Ba2YTaO6 (Fm-3m) by PBE (remark: of the electrons alone, at long wavelengths) → refractive index (RI) 2.14, Δn 0.000
orthorhombic FeSO$_{4}$ (Pnma, No. 62) by r2SCAN+rVV10 → mean atomic volume 11.6 Å³/atom [measured: volume = 11.81 Å³/atom (293 K, diffraction)]
hexagonal Ni$_{2}$Mo$_{3}$O$_{8}$ (P6$_{3}$mc, No. 186) by optB88-vdW → a-axis lattice constant 5.763 Å, unit-cell edge length c 9.926 Å [measured: a = 5.747, c = 9.863 Å (15 K, neutron powder diffraction)]
triclinic NbBr$_{5}$ (P$\bar{1}$, No. 2) by PBE+D3 → theoretical band gap 1.52 eV [measured: NbBr5 (phase not stated): band gap = 2.0 eV]
Tl6SI4 (P4/mnc) by PBE0 → theoretical band gap 2.97 eV [measured: band gap = 2.04 eV]
rock-salt YbAs by revPBE → a-axis lattice constant 5.863 Å [measured: a = 5.698 Å (NaCl type)]
orthorhombic BaTm$_{2}$ZnO$_{5}$ (Pnma, No. 62) by PBE → mean atomic volume 13.7 Å³/atom [measured: volume = 13.57 Å³/atom (diffraction)]
orthorhombic Ba$_{3}$Gd$_{2}$P$_{4}$S$_{16}$ (Pbcn, No. 60) by revPBE → site-resolved spin magnetic moment of Gd 6.90 μ_B
Na2CdGe2S6 (Cc), on the r2SCAN structure by G0W0 from r2SCAN → theoretical band gap 4.07 eV
LiV3O8 (P21/m) by HSEsol → mean atomic volume 11.0 Å³/atom [measured: volume = 11.48 Å³/atom (diffraction)]
rock-salt TbN by r2SCAN+rVV10 → a-axis lattice constant 4.912 Å [measured: a = 4.934 Å (NaCl type)]
empressite (AgTe) by r2SCAN → mean atomic volume 26.8 Å³/atom [measured: volume = 25.74 Å³/atom (diffraction)]
zinc-blende CdS by AM05 → a-axis lattice constant 5.844 Å [measured: a = 5.818 Å]
demicheleite-(Cl) (BiSCl) (Pnma) by PBE0 (remark: it relaxed far from the starting structure) → a-axis lattice constant 7.694 Å, unit-cell parameter b 3.975 Å, unit-cell edge length c 11.267 Å [measured: a = 7.75, b = 3.994, c = 9.976 Å (powder X-ray diffraction, on the paper's own axes)]
orthorhombic CuFe$_{2}$S$_{3}$ by rev-vdW-DF2 (remark: in its own antiferromagnetic order) → net spin moment 0.00 μ_B/atom
rock-salt BaSe, cell and ions relaxed in r2SCAN+rVV10 by r2SCAN → electronic dielectric constant 4.79 [measured: electronic permittivity = 4.97 (rock-salt)]